Simulation summary

[SevenNet-l3i5 (machine-learned potential)] Ni₃IrSi₄ (Pmc2₁, No. 26): E_form = -0.56 eV per atom
[PW91] LaTiO2S (P4/mmm): volume per atom = 15.4 Å³/atom
[DFT (PBEsol)] ordered LiTa₀.₅Nb₀.₅O₃ (Pmm2, No. 25), strained +3.6% in shear between [010] and [001]: theoretical minimum direct band gap = 1.976 eV
[GFN1-xTB (tight binding)] zinc-blende InN: aggregate shear-wave velocity V_S = 2.229 km s⁻¹, elastic-constant Debye temperature T_D = 286.9 K; vs expt.: InN (P63mc): Debye temperature 674 K (300 K)
[DFT (PBEsol)] In₆Se₇ (P2₁/m, No. 11), pressure: 3 GPa: volume per atom = 23.7 Å³/atom; vs expt.: In6Se7 (P21) at ambient pressure: volume 25.55 Å³/atom (diffraction)
[DFT (PBEsol)] zinc-blende InAs (F-43m), -3% biaxial strain in the (001) plane: volume per atom = 27.4 Å³/atom; vs expt.: unstrained InAs (F-43m): volume 27.79 Å³/atom (diffraction)
[PBE+D3(BJ)] Hg₃Au (P6₃/mmc, No. 194): volume per atom = 21.6 Å³/atom
[DFT (PBEsol)] ordered W₀.₅Mo₀.₅N (R3, No. 146) (remark: without LO-TO splitting): top zone-centre optical mode = 637 cm^-1
[PET-OMAD-S+D3(BJ) (machine-learned potential)] GaNaTe₂ (I4/mcm, No. 140), fixed NaInTe₂ cell: Hill shear modulus = 9.95 GPa, modulus of elasticity (Hill average) = 25.52 GPa, elastic stiffness coefficient c11 = 27.40 GPa, elastic stiffness coefficient c12 = 20.65 GPa, elastic stiffness coefficient c13 = 5.50 GPa, elastic stiffness coefficient c33 = 60.20 GPa
[DFT (PBEsol)] V₂Cu₃Sb₄ (P6₃/mmc, No. 194), -1.5% axial strain in the [11̄00] direction: density of states N(E) averaged over approximately E_F ± 0.4 eV = 0.452 states/eV per atom, total energy per atom referenced to zero strain = 2.254 meV/atom, stress along the uniaxial loading direction (positive for tension) = -2.582 GPa
[DFT (PBE)] In3P2As (Imm2): lowest Γ-point phonon frequency excluding acoustic modes (imaginary reported as negative) = 55.99 cm^-1
[DFT-LDA] VPt2S3Se3 (P3m1): density of states N(E) averaged over approximately E_F ± 0.2 eV = 0.296 states/eV per atom, spin polarisation near the Fermi level = 73.79 %, largest on-site spin moment = 1.377 Bohr magnetons
[r2SCAN meta-GGA] ordered HfW₀.₅Mo₀.₅N₂ (C2/m, No. 12), pressure: 4.5 GPa: unit-cell edge length a = 12.63 angstrom, b-axis length = 2.926 angstrom, c = 5.070 angstrom, volumetric mass density = 13.41 g/cm³, mean nearest-neighbour distance = 2.207 angstrom, smallest first-neighbour distance of hafnium = 2.235 angstrom
[DFT (PBE)] La2YLuO6 (P3m1), -2% biaxial strain in the (0001) plane: volume per atom = 14.6 Å³/atom
[PET-MAD-S 1.6+D3(BJ) (machine-learned potential)] cubic perovskite CdCsF₃, +2% [110] uniaxial strain, lateral dimensions fixed: total energy per atom referenced to zero strain = 2.064 meV/atom, stress along the uniaxial loading direction (positive for tension) = 1.839 GPa
[PET-OMAD-S (machine-learned potential)] ordered Hf₀.₅Ti₀.₅O₂ (I4̄m2, No. 119), +1% axial strain in the [001] direction: volume per atom = 12.6 Å³/atom